First-principles data

[vdW-DF-cx] monoclinic barium carbonate: mean atomic volume = 15.4 A^3/atom; vs measured: BaCO3 (Pnma): volume = 15.23 Å³/atom (298 K, diffraction)
[PET-OMAD-S (machine-learned potential)] Cs2ZrCl6 (space group P-3m1), +1.5% uniaxial strain along [1-100]: mean atomic volume = 30.3 A^3/atom; vs measured: unstrained Cs2ZrCl6 (Fm-3m): volume = 31.50 Å³/atom (diffraction)
[r²SCAN] ordered Si0.5Ge0.5 (space group Pmma, #51): mean atomic volume = 21.4 A^3/atom
[r²SCAN] Rb2CrF4 (space group I4/mmm, #139): mean atomic volume = 17.6 A^3/atom
[MACE-MPA-0 (machine-learned potential)] In4NAs3 (space group P3m1, #156): mean atomic volume = 25.9 A^3/atom
[r²SCAN] MoHfTaC3 (space group Imm2): mean atomic volume = 11.2 A^3/atom
[rev-vdW-DF2] Ge4SSeTe2 (space group R3m): mean atomic volume = 25.6 A^3/atom
[HSE06] Y3AsTe2 (space group P-3m1), +0.75% biaxial strain in the (0001) plane: mean atomic volume = 27.6 A^3/atom